Cs3Tl2Cl9 (R-3c): theory against experiment

Volume: calculated: r2SCAN+rVV10 30.34 Å³/atom | experiment: 30.89 Å³/atom (diffraction); 30.91 Å³/atom (diffraction)